Compound  Symmetry  System  Theory  Mean atomic volume [Å3/atom]  experiment
TaNbSe8  P422  -  GGA-PBE  23.3  -
ZnCl2 (zinc chloride)  R-3m  under 1 GPa  PET-MAD-S 1.6+D3(BJ) (machine-learned potential)  20.3  ZnCl2 (P21/c) at ambient pressure: volume 25.10 Å³/atom (diffraction)
Li2S (lithium sulfide)  Pn-3m  -  r²SCAN  23.6  Li2S (Fm-3m): volume 15.62 Å³/atom (diffraction)
CeCu2LaSn2  P-3m1  -  MACE-MPA-0 (machine-learned potential)  24.4  -
Ag2I3  R-3c  at 3 GPa  PET-MAD-S 1.6 (machine-learned potential)  29.6  -
O6Pb2ScTa  P4/mmm  relaxed from Pmmm  GGA-PBEsol  13.3  -
TiO2 (titanium dioxide)  P6_222  +1% isotropic strain within the (10-10) plane  optB88-vdW  20.1  unstrained TiO2 (P42/mnm): volume 10.38 Å³/atom (diffraction)
MoO8TiV2  Cmmm  -  SevenNet-0 (machine-learned potential)  10.8  -
cotunnite strontium fluoride  -  -  PET-OMAD-S (machine-learned potential)  14.5  SrF2 (Fm-3m): volume 16.26 Å³/atom (diffraction)
MgGeZn2O4  Cm  -  MACE-MPA-0 (machine-learned potential)  12.9  -
Al2CuGeS5  P3m1  -  rev-vdW-DF2  17.6  -
ilmenite-type magnesium titanate  -  under 2.5 GPa  rigid-ion Morse (force field)  10.4  MgTiO3 (R-3) at ambient pressure: volume 10.26 Å³/atom (diffraction)
Ta2NbWO8  P2/m  -  GGA-PBE  11.8  -
Al3As2Sb  P3m1  -  PET-OMat-S (machine-learned potential)  25.7  -
ScCrV2O8  C2/m  -  PBE+U  12.9  -
Li4TaBiNb2O12  R3  -1.5% uniaxial strain along [0001]  GGA-PBEsol  10.7  -